DFT results

| formula | symmetry | case | theory | remark | result | observed |
|---|---|---|---|---|---|---|
| Y$_{2}$SiGeO$_{7}$ | #8 | -2% strain applied along the [010] axis | PBEsol | doubtful | direction-averaged hole mass m$_{h}$ (harmonic mean) 2.569 m₀ | - |
| HfGe$_{4}$SiN$_{8}$ | #160 | - | GLLB-SC | - | direction-averaged hole mass m$_{h}$ (harmonic mean) 0.965 m₀ | - |
| In2SeS | P-1 | - | r²SCAN+D3(BJ) | - | direction-averaged hole mass m$_{h}$ (harmonic mean) 0.338 m₀ | - |
| WMo$_{3}$S$_{6}$Te$_{2}$ | #44 | - | r²SCAN+rVV10 | - | direction-averaged hole mass m$_{h}$ (harmonic mean) 2.850 m₀ | - |
| scandium orthotantalate | #36 | - | LDA | doubtful | direction-averaged hole mass m$_{h}$ (harmonic mean) 1.444 m₀ | - |
| CsBa$_{2}$Br$_{5}$ | #140 | - | PBE | doubtful | direction-averaged hole mass m$_{h}$ (harmonic mean) 2.710 m₀ | - |
| SnSi7C8 | Cm | - | PBEsol | - | direction-averaged hole mass m$_{h}$ (harmonic mean) 0.686 m₀ | - |
| Lu4PO4Cl | C2/m | - | PBE | doubtful | direction-averaged hole mass m$_{h}$ (harmonic mean) 0.336 m₀ | - |
| rhombohedral molybdenum(IV) sulfide | - | (0001)-plane biaxial strain: -0.5% | r2SCAN | - | direction-averaged hole mass m$_{h}$ (harmonic mean) 0.671 m₀ | unstrained MoS2 (2H, P63/mmc): hole mass = 0.8 m_e (in the basal plane, 20 K, ARPES) |
| ScInTiSiO7 | P1 | - | PBEsol | - | direction-averaged hole mass m$_{h}$ (harmonic mean) 1.721 m₀ | - |
| ZrSi$_{2}$N$_{4}$ | #6 | - | r2SCAN | doubtful | direction-averaged hole mass m$_{h}$ (harmonic mean) 1.573 m₀ | - |
| CuGaSiO4 | Cc, no. 9 | -1% biaxial strain parallel to (001) | PBE | - | direction-averaged hole mass m$_{h}$ (harmonic mean) 3.909 m₀; elastic strain energy 1.140 meV per atom; mean in-plane stress (negative in compression) -1.575 GPa | - |
| MgPbSSe | #160 | (11-20)-plane biaxial strain: -2.4% | PBE | - | direction-averaged hole mass m$_{h}$ (harmonic mean) 0.283 m₀; elastic strain energy 9.212 meV per atom; mean in-plane stress (negative in compression) -2.626 GPa | - |
| dolomite-type CaB$_{2}$SnO$_{6}$ | - | - | PBE | doubtful | direction-averaged hole mass m$_{h}$ (harmonic mean) 2.643 m₀ | - |
| In$_{5}$Ga$_{3}$Se$_{6}$S$_{2}$ | #156 | +1.6% strain applied along the [0001] axis | PBE+D3(BJ) | - | direction-averaged hole mass m$_{h}$ (harmonic mean) 0.255 m₀; elastic strain energy 0.602 meV per atom; σ$_{uniaxial}$ (tensile > 0) 0.498 GPa | - |
| germanium(II) fluoride | #19 | (100)-plane biaxial strain: +1% | PBE | - | direction-averaged hole mass m$_{h}$ (harmonic mean) 2.376 m₀ | - |
| LiCuO | #67 | - | PBEsol | - | direction-averaged hole mass m$_{h}$ (harmonic mean) 0.748 m₀ | - |
| InCr3O4Cl4 | - | sheet, +0.75% biaxial strain in its plane | PBEsol | - | direction-averaged hole mass m$_{h}$ (harmonic mean) 0.846 m₀; maximum local spin moment 2.860 μ_B; elastic strain energy 1.017 meV per atom; avg. in-plane σ$_{2D}$ (tension > 0) 1.167 N/m | - |
| Li$_{2}$VNbO$_{6}$ | #148 | - | LDA | - | direction-averaged hole mass m$_{h}$ (harmonic mean) 1.862 m₀ | - |
| GeSiO$_{4}$ | #69 | P = 16 GPa | PBE | doubtful | direction-averaged hole mass m$_{h}$ (harmonic mean) 1.761 m₀ | - |
| Ba$_{2}$ZrTiO$_{6}$ | #225 | -1.5% strain applied along the [111] axis | RPBE | - | direction-averaged hole mass m$_{h}$ (harmonic mean) 1.251 m₀ | - |
| SnGe3O8 | Cmmm | -2.4% uniaxial strain along [010] | revPBE+D3(BJ) | - | direction-averaged hole mass m$_{h}$ (harmonic mean) 1.404 m₀ | - |
| SnSi$_{5}$C$_{6}$ | #146 | - | PBEsol | - | direction-averaged hole mass m$_{h}$ (harmonic mean) 0.637 m₀ | - |
| MoAsF | #160 | +2.25% strain applied along the [1-100] axis | PBE+D3(BJ) | doubtful | direction-averaged hole mass m$_{h}$ (harmonic mean) 1.671 m₀ | - |